According to GGA-PBEsol, CCs [P31m] has a length of lattice vector a of 8.458 angstrom and a c-axis lattice parameter of 5.888 angstrom. According to GGA-PBEsol, Ti at the vanadium position in Au2Nb2V [I4/mmm] (1 in every 5 substituted) has a substitution energy E_sub of -0.1 eV. At the r2SCAN meta-GGA level, the (110) facet of MgRhRuSi [F-43m] (6.3-Å-thick slab) (remark: doubtful) shows a density of states within about 0.2 eV of the Fermi energy of 0.557 states/eV per atom. At the GGA-PBEsol level, As at the Sn position in SnTa3 [Pm-3n] (1 in every 8 substituted) shows a density of states within about 0.4 eV of the Fermi energy of 0.915 states/eV per atom. According to PET-MAD-S 1.6 (machine-learned potential), Nb at the Ta position (15-fold site) in mu-Ni6Ta7 (1 in every 28 substituted) has a substitution energy E_sub of 0.1 eV. At the optPBE-vdW level, kagome-staircase Ni3O8V2 shows a largest single-site spin moment (m_max) of 1.504 μB. In experiments on Ni3O8V2 (Cmce), the ordered moment is 2.28 μB (single crystal, for Ni, 0.1 K, single-crystal neutron diffraction). At the PET-OMat-S (machine-learned potential) level, Ag3Au2Y3 [P-62m] shows an incompressibility of 73 GPa. At the HSE06 hybrid DFT level, a neutral N interstitial defect in Hf2P4ScY [P2/m] (32-site supercell) shows a density of states within about 0.4 eV of the Fermi energy of 0.254 states/eV per atom. At the GGA-PBEsol level, the (001) facet of H4N2Sr [I41/amd] (5.5-Å-thick slab) shows an electron affinity of 1.6 eV. According to BEEF-vdW, Pd at the Ni position (next to 8 Ni and 4 Pt) in Ni2Pt [C2/m] (1 in every 24 substituted) has a density of states within about 0.4 eV of the Fermi energy of 1.423 states/eV per atom, a spin polarisation of the electronic states near the Fermi level of -50.54 %, a M_tot per cell of 20.01 μB and a largest single-site spin moment (m_max) of 0.730 μB. At the rev-vdW-DF2 level, the (10-10) facet of In3PdRh2Y3 [P-62m] (19.4-Å-thick slab) shows a density of states within about 0.2 eV of the Fermi energy of 0.699 states/eV per atom. According to AM05, the (11-20) facet of AuGa3Sc2 [P3m1] (10.8-Å-thick slab) has a density of states within about 0.2 eV of the Fermi energy of 0.581 states/eV per atom. According to DFT-LDA, a free-standing 2D crystal of BrClO2Sc2 [Pmm2] (number of layers: 2) (remark: doubtful) has an IP of 7.6 eV. According to r2SCAN meta-GGA, a neutral Sc antisite on the As site (site 2 of 2) in As3S2Sc6Se [C2/m] (36-site supercell) has a density of states within about 0.4 eV of the Fermi energy of 0.500 states/eV per atom. According to GGA-PBEsol, a neutral Pt-on-Al antisite in RuPtAl2 [P4/mmm] (32-atom cell) has a density of states within about 0.4 eV of the Fermi energy of 0.250 states/eV per atom. According to PBEsol+D3, Li at the Cd position in CdMg2O5Zn2 [I-4m2] (1 in every 5 substituted) (remark: doubtful: it includes the strain energy of another functional's geometry) has a substitution energy E_sub of -0.1 eV.